Compound  Space group  Case  Theory  Remark  Result  measured
cassiterite (tin dioxide)  -  biaxially strained by -0.75% in the (100) plane  r²SCAN  -  strain energy Es 1.361 meV per atom; mean biaxial stress (tension positive) -2.184 GPa  -
tetragonal Al2AsIn2Sb3  P-4m2  -  WC  -  calculated bandgap 0.2 eV  -
orthorhombic AlGa2Y6Zn3  Immm  -  PBEsol  -  atomic volume 22 Å3/atom  -
monoclinic ordered Sc0.5Al0.5N  P2/m  -  HSE06  -  calculated smallest valence-to-conduction band gap at the same k-point 1.906 eV  -
tetragonal Cu2In2Sr  I4/mmm  -  PET-OMat-S (machine-learned potential)  -  heat of formation -0.2 eV/atom  -
monoclinic CsFH  C2/m  uniaxial strain ∥ [100]: +1.5%  PBEsol  -  εs 7  -
tetragonal CuZnZr2  P4/mmm  -  PBEsol  -  atomic volume 17 Å3/atom  -
rhombohedral Pb4Se2SnTe3  R3m  biaxially strained by -1.5% in the (0001) plane  MACE-MPA-0 (machine-learned potential)  -  minimum optical phonon frequency ω_min at the Γ point (imaginary modes negative) 28.99 1/cm  -
trigonal Se2Te2TiZr  P3m1  -  OFR2  doubtful: it includes the strain energy of another functional's geometry  heat of formation -1.1 eV/atom  -
PtRh4Au4  I4/mmm  -  PBEsol  doubtful  D(E) averaged from about 0.4 eV below to about 0.4 eV above EF 1.378 states/eV per atom  -
Zr4RhGa  I422  -  LDA  -  D(E) averaged from about 0.2 eV below to about 0.2 eV above EF 0.927 states/eV per atom  -
trigonal Hf2O9PbSr3  P-3m1  -  SevenNet-l3i5 (machine-learned potential)  -  atomic volume 15 Å3/atom  -
orthorhombic AsGa4PSb2  Amm2  -  r²SCAN  -  unit-cell parameter a 4.132 Å; b-axis lattice constant 8.265 Å; lattice constant c 11.71 Å; crystal density 5.217 g cm⁻³; mean distance to the closest neighbouring atom 2.482 Å  -
tetragonal BaCo2Sn2  I4/mmm  -  PBEsol  -  magnetic moment 0.2 μB per atom  -
orthorhombic CuNi  Pmma  with the lattice vectors of PtCu  r²SCAN  -  D(E) averaged from about 0.2 eV below to about 0.2 eV above EF 0.959 states/eV per atom; average electron speed at the Fermi level 2.901 10⁵ m/s; spin polarisation in the vicinity of the Fermi level -64.99 %; max. atomic spin moment ms 0.660 μB  -
Ti3Ag  Pm-3n  -  LDA  -  atomic volume 16 Å3/atom  Ti3Ag (P4/mmm): volume = 17.31 Å³/atom (diffraction)
tetragonal Pb3SeSn2Te4  I4mm  -  r²SCAN  without LO-TO splitting  maximum zone-center phonon frequency (no LO-TO splitting) 140 1/cm  -
rhombohedral Cd6HgS6Se  R3m  -  PBEsol  -  heat of formation -0.6 eV/atom  -
tetragonal BaCuO2SeSr  I4/mmm  +1.5% (001) biaxial strain, out-of-plane dimension fixed  r²SCAN  -  mean distance to the closest neighbouring atom 2.458 Å; shortest bond length from Ba to its first coordination sphere 2.727 Å; maximum first-shell bond length around barium 2.727 Å  -
rhombohedral LaPSeSr  R3m  -  PBEsol  -  calculated bandgap 0.9 eV  -
rhombohedral Bi2NaO6Ta  R3  biaxially strained by -1.5% in the (10-10) plane  PBEsol  -  minimum optical phonon frequency ω_min at the Γ point (imaginary modes negative) 84.05 1/cm; orientationally averaged electronic relative permittivity εr,∞ 5.664; direction-averaged n(0) 2.380  -
TaSe2  R-3m  -  r2SCAN+D3(BJ)  -  atomic volume 22 Å3/atom  TaSe2 (P63/mmc): volume = 21.75 Å³/atom (diffraction)
cubic AuGaHgY  F-43m  -  WC  doubtful  average electron speed at the Fermi level 8.544 10⁵ m/s  -
Sc2Te2Se  Cc  -  HSE06  -  calculated smallest valence-to-conduction band gap at the same k-point 1.343 eV  -
triclinic GaHS  P1  -  rMS-RPBEl  -  calculated bandgap 2.6 eV  -
HfMo2Si6  C222  -  MS2  doubtful: the average over energy may be far from the value at the Fermi level itself, and can even change the other way  D(E) averaged from about 0.2 eV below to about 0.2 eV above EF 0.242 states/eV per atom  -
monoclinic Ag2CdGeS2Te2  C2  -  r²SCAN  -  atomic volume 27 Å3/atom  -
hexagonal Al3NP2  P63mc  -  PBEsol  -  modulus of rigidity (Hill average) 46.88 GPa; aggregate Young's modulus Y (VRH) 122.1 GPa; single-crystal elastic constant C11 160.0 GPa; single-crystal elastic constant C12 70.63 GPa; single-crystal elastic constant C13 62.20 GPa; single-crystal elastic constant C33 220.4 GPa  -
orthorhombic AgCu3La2  Pmm2  -  MS2  -  D(E) averaged from about 0.2 eV below to about 0.2 eV above EF 0.640 states/eV per atom  -
PbSiC  Cm  -  r²SCAN  without LO-TO splitting  maximum zone-center phonon frequency (no LO-TO splitting) 1685 1/cm  -
tetragonal Al3CuRh  I4mm  with the lattice vectors of AgCuAl3  r²SCAN  -  D(E) averaged from about 0.2 eV below to about 0.2 eV above EF 0.347 states/eV per atom  -
WCu6Sn  P4/mmm  on the lattice of WRh6Sn  r²SCAN  -  D(E) averaged from about 0.2 eV below to about 0.2 eV above EF 0.601 states/eV per atom  -